Computed values

Q: What does GGA-PBEsol give for Nb substituting for Zr in HfZr [P-6m2] (under +2% of biaxial strain in the (0001) plane, 1 in 18)?
A: The lattice parameter a is 3.232 Å, the cell parameter along the c axis is 4.974 Å, the average of the 12 shortest interatomic distances from the doping site is 3.138 Å and the relative change in mean atomic volume is -0.382 %.

Q: What does PET-OMat-S (machine-learned potential) give for a neutral Mg monovacancy in MgCu2O4 [C2/c] (relative to the pure elements, supercell of 28 atoms)?
A: The formation energy E_f is 8.22 eV.

Q: What does r2SCAN+D3(BJ) give for a neutral Se-on-Te antisite defect (site 1 of 3) in Mo4SSe4Te3 [P3m1] (relative to the pure elements, supercell of 48 atoms)?
A: The formation energy E_f is -0.81 eV.

Task: estimate the GGA-PBEsol result for Ga-site Hg in GaAlN2 [Pmc21] (substitution level 1/8).
Answer: lattice parameter a 3.157 Å, lattice parameter b 5.494 Å, cell parameter along the c axis 5.162 Å, average of the 4 shortest interatomic distances from the doping site 2.216 Å and relative change in mean atomic volume 2.572 %

Task: estimate the HSE06@PBE result for the (10-10) surface of wurtzite BeO [P63mc] (11.7 Å film).
Answer: valence band maximum below the vacuum level 8.40 eV

Task: estimate the revPBE+D3 result for the (110) surface of chalcopyrite CuInSe2 [I-42d] (8.2 Å film).
Answer: CBM depth below vacuum 4.16 eV
As measured, CuInSe2 (chalcopyrite, I-42d) has an electron affinity of 4.58 eV (300 K).

Q: What does PET-OMat-S (machine-learned potential) give for WTiIr2O8 [Immm]?
A: The atomic volume is 11.2 Å3/atom.

Task: estimate the HSE06@PBE result for HfSnO4 [Pmma].
Answer: calculated energy gap 4.53 eV

Q: What does MACE-MPA-0 (machine-learned potential) give for NdY [R-3m] (remark: not the ground state)?
A: The atomic volume is 33.8 Å3/atom.

Task: estimate the r2SCAN+D3(BJ) result for a neutral N interstitial in CdB4Sn [Pmmm] (24-atom cell).
Answer: density of electronic states g(E) within roughly 0.4 eV on either side of the Fermi level 0.202 states/eV per atom

Q: What does r2SCAN+D3(BJ) give for a freestanding sheet of β-GaTe (N = 2 layers)?
A: The valence band maximum below the vacuum level is 5.14 eV.
In the lab, GaTe (C2/m) shows an ionisation energy of 4.95 eV.

Q: What does PW91 give for CsCl-type ScAg?
A: The density of electronic states g(E) within roughly 0.4 eV on either side of the Fermi level is 0.994 states/eV per atom.

Task: estimate the r2SCAN+D3(BJ)-ATM result for a freestanding sheet of rhombohedral MoS2 (1L nanosheet).
Answer: CBM depth below vacuum 4.38 eV
In the lab, MoS2 (P63/mmc) shows an electron affinity of 4 eV.

Task: estimate the AM05 result for Hf-site Zr in HfOs [R-3m] (+2% biaxial strain in the (111) plane, 1/16 doping) (remark: doubtful: it includes the strain energy of another functional's geometry).
Answer: substitutional energy 0.24 eV

Task: estimate the LDA result for the (100) PtPdSi2 surface [Pmn21] (d_slab = 7.1 Å).
Answer: density of electronic states g(E) within roughly 0.2 eV on either side of the Fermi level 0.392 states/eV per atom

Q: What does PBE+D3(BJ) give for a freestanding sheet of BiSbS3 [R3m] (N = 2 layers) (remark: doubtful)?
A: The CBM depth below vacuum is 5.19 eV.

Task: estimate the GGA-PBE result for a neutral Al-on-In antisite in InAlN2 [R3m] (28-atom cell).
Answer: mean radial displacement of the defect's first coordination shell (positive outward) -0.211 Å and largest atomic shift in the host crystal 0.232 Å

Q: What does GGA-PBEsol give for Ta-site vanadium (site 2 of 2) in TaSiC2 [P3m1] (12.5% V-doped)?
A: The density of electronic states g(E) within roughly 0.4 eV on either side of the Fermi level is 0.268 states/eV per atom.

Task: estimate the PBE+D3(BJ) result for a freestanding sheet of V2PAsS6 [Cm] (1L nanosheet).
Answer: magnetization M 0.40 μB/atom

Q: What does GW (G₀W₀@PBE) give for BaPbMoWO8 [I-4]?
A: The calculated energy gap is 5.33 eV.

Task: estimate the PBE+D3(BJ) result for In2Sb2STe5 [P1].
Answer: lattice parameter a 4.277 Å, lattice parameter b 7.313 Å, cell parameter along the c axis 9.825 Å, D_calc 6.329 g/cm^3, mean nearest-neighbor separation 2.823 Å and average bond length from S to its 3 closest atoms 2.725 Å

Q: What does GGA-PBEsol give for the (11-20) HfMoCN surface [P3m1] (d_slab = 4.5 Å)?
A: The density of electronic states g(E) within roughly 0.2 eV on either side of the Fermi level is 0.775 states/eV per atom.

Q: What does GGA-PBEsol give for a neutral N monovacancy (site 4 of 4) in Hf5ZrN6 [P2/m] (supercell size: 24 atoms)?
A: The mean radial displacement of the defect's first coordination shell (positive outward) is 0.038 Å and the largest atomic shift in the host crystal is 0.051 Å.

Q: What does GGA-PBE give for the (010) CdHg2Te3 surface [Imm2] (d_slab = 20.7 Å) (remark: doubtful: it includes the strain energy of another functional's geometry)?
A: The surface energy γ is 0.10 J/m^2.

Task: estimate the PET-MAD-S 1.6 (machine-learned potential) result for InAlNSb [R3m] (remark: without LO-TO splitting).
Answer: highest Γ-point phonon frequency 683 cm⁻¹

Q: What does GGA-PBEsol give for a freestanding sheet of GeBiSbTe4 (remark: doubtful)?
A: The CBM depth below vacuum is 4.22 eV.

Task: estimate the r²SCAN result for sphalerite (ZnS).
Answer: atomic volume 19.6 Å3/atom
When ZnS (F-43m) is measured, the volume is 19.84 Å³/atom (diffraction).

Task: estimate the r²SCAN result for In-site Sn (next to 1 As and 3 P) in In2GaAsP2 [Cc] (8.33% Sn-doped).
Answer: lattice parameter a 7.160 Å, lattice parameter b 12.41 Å, cell parameter along the c axis 7.096 Å, average of the 4 shortest interatomic distances from the doping site 2.618 Å and relative change in mean atomic volume 0.861 %

Task: estimate the r²SCAN result for a neutral N monovacancy (next to 6 W) in VW2N3 [Amm2] (supercell size: 30 atoms).
Answer: density of electronic states g(E) within roughly 0.4 eV on either side of the Fermi level 0.370 states/eV per atom

Q: What does GGA-PBE give for Zr-site Sn (site 2 of 2) in Zr3MoN4 [P-6m2] (substitution level 1/12)?
A: The lattice parameter a is 3.111 Å, the cell parameter along the c axis is 11.19 Å, the average of the 6 shortest interatomic distances from the doping site is 2.384 Å and the relative change in mean atomic volume is 1.279 %.

Q: What does RPBE give for Ta3Al3C5 [Cm]?
A: The density of electronic states g(E) within roughly 0.4 eV on either side of the Fermi level is 0.287 states/eV per atom.

Task: estimate the WC result for the (111) Ni surface [Fm-3m] (d_slab = 6.1 Å).
Answer: calculated energy gap 0.00 eV
Experimentally, bulk Ni (Fm-3m) has a band gap of 0 eV (a metal, no gap).